Simulation summary

Ti4Cu5Na10GeO20 (space group C2/m, No. 12)
functional: r2SCAN+U, with HSE06's ε∞
static ε_r: 26.5

PaTe (space group Cmcm)
functional: vdW-DF-cx
formation energy per atom: -0.58 eV atom⁻¹

Hf2SrBaO6 (space group Pmn21, No. 31)
functional: r2SCAN
average volume per atom: 14.2 Å3/atom

MnGe2O6 (space group P42/mnm), temperature: 300, grain: 20
functional: Boltzmann equation in r2SCAN
remark: without scattering by spins
r2SCAN BTE lattice thermal conductivity at room temperature, averaged over x, y and z: 36.55 W m-1 K-1
lowest principal lattice thermal conductivity at room temperature from the phonon Boltzmann equation with r2SCAN force constants: 32.53 W m-1 K-1
lattice thermal conductivity anisotropy ratio κ_max/κ_min at room temperature (BTE, r2SCAN): 1.37
mean phonon thermal conductivity κ_ph at room temperature and 20 nm grain size calculated with the r2SCAN functional: 10.1 W m-1 K-1

AlCuS2 (space group P-4m2, No. 115)
functional: r2SCAN
average volume per atom: 18.3 Å3/atom
expt.: AlCuS2 (I-42d): volume = 18.38 Å³/atom (diffraction)

spinel Co2ZnO4
functional: r2SCAN+U+rVV10
net magnetic moment μ: 0.00 Bohr magnetons per atom

KVO3 (space group C2/c)
functional: r2SCAN+rVV10
average volume per atom: 18.4 Å3/atom
expt.: KVO3 (Pbcm): volume = 15.87 Å³/atom (diffraction)

Ga2Hg (space group P-3m1, No. 164), (01-11) slab
functional: r2SCAN+rVV10
vacuum work function: 4.17 eV